Simulation summary

When v_As (q = 0) (next to 3 Al and 1 Ga) in GaAl4As5 (space group I-4) (30-atom cell, from the pure elements) is calculated with SCAN (remark: doubtful: it includes the strain energy of another functional's geometry), the formation energy is 4.4 eV.
When CdHgZnS3 (space group Imm2) is calculated with LDA, the formation energy is -0.6 eV/atom.
We ran PBE on a (111) slab of Cs2GeCl6 (space group Fm-3m) (22.8 Å film) and found that its electron affinity is 4.3 eV.
When As_S in Pb4SSe3 (space group P4/mmm) (1 in 4) is calculated with PBEsol, the substitution energy is 1.5 eV.
We ran HSE06@PBE on the (110) surface of LiAsSe2 (space group C2/m) (16.2 Å film) (remark: doubtful: the cells may differ in a second way, such as a distortion that only some of them made, so their differences needn't come from the stated change) and found that its ionization potential (IP) is 5.3 eV.
When HfZrN2S (space group Cm) is calculated with PBEsol, the atomic volume is 14 A^3/atom.
We ran PBE+D3(BJ) on Cd2TeSe (space group P-4m2) and found that its K0 is 44 GPa.
We ran LDA on MnSbSe2I (space group C2/m) and found that its largest single-site spin moment (m_max) is 4.607 μ_B.
We ran PBE on a (010) slab of monoclinic ZrO2 (space group P2_1/c) (5.2 Å film) and found that its computed smallest direct gap is 2.120 eV. Experiment gives bulk ZrO2 (monoclinic, P21/c) a smallest direct gap of 5.3 eV (electron energy loss spectroscopy).
When Pt6GeGaSi (space group P-6) is calculated with PBEsol, the density of states N(E) averaged over approximately EF ± 0.4 eV is 0.371 states/eV per atom.
When Ge substituting for P in BaPS3 (space group P21/c) (25% Ge) is calculated with r2SCAN (remark: doubtful), the net spin magnetic moment per cell is 1 μ_B.
We ran PBE on Ga substituting for Si (site 5 of 5) in SiSn (space group R3m) (20% Ga) and found that its lattice constant a is 4.214 Å, its c is 54.59 Å, its average nearest-neighbor distance at the 4-coordinate dopant site is 2.638 Å and its relative change in mean atomic volume is 0.836 %.
When v_Te (q = 0) (site 4 of 6) in BiSb3Te6 (space group Cm) (30-atom cell) is calculated with PBE+D3(BJ), the average outward movement of the atoms coordinating the defect site is -0.208 Å and the maximum atomic displacement in the host lattice is 0.276 Å.
When a (311) slab of CaCl2 (space group Fm-3m) (10.0 Å film) is calculated with PBEsol, the electron affinity is 2.8 eV.
When a sheet of Hf4S4Te3Se is calculated with r2SCAN (remark: doubtful: it includes the strain energy of another functional's geometry), the mixing energy relative to isostructural HfSTe and HfSSe sheets is 2.302 meV per atom.
We ran PBE on v_Ce (q = 0) in ceria (CeO2) (space group Fm-3m) (24-atom cell, Ce-rich) and found that its formation energy is 16.5 eV.
When the (010) surface of monoclinic NaOH (space group P21/m) (8.4 Å film) is calculated with PBE+D3 (remark: doubtful: it includes the strain energy of another functional's geometry), the surface energy is 0.7 J/m^2.
We ran LAK on Hf3VSi4Ge4 (space group C222) and found that its density of states N(E) averaged over approximately EF ± 0.4 eV is 0.271 states/eV per atom.
When a (11-20) slab of LuYO3 (space group P3m1) (5.4 Å film) is calculated with PBE, the ionization potential (IP) is 4.0 eV.
We ran r2SCAN on half-Heusler GdPtBi and found that its atomic volume is 26 A^3/atom.
When a (110) slab of Ti2SiGe (space group P2/m) (6.8 Å film) is calculated with PBE, the density of states N(E) averaged over approximately EF ± 0.2 eV is 0.805 states/eV per atom.
When a neutral Sb interstitial in InGa2AlSb4 (space group R3m) (32-atom cell, from the pure elements) is calculated with r2SCAN (remark: doubtful), the formation energy is 3.4 eV.
When Sr3ZrTi2O9 (space group P-3m1) is calculated with PBE (remark: doubtful: it includes the strain energy of another functional's geometry), the formation energy is -3.2 eV/atom.
We ran MACE-MPA-0+D3(BJ) (machine-learned potential) on Ga2SeS (space group R3m) and found that its formation energy is -0.7 eV/atom.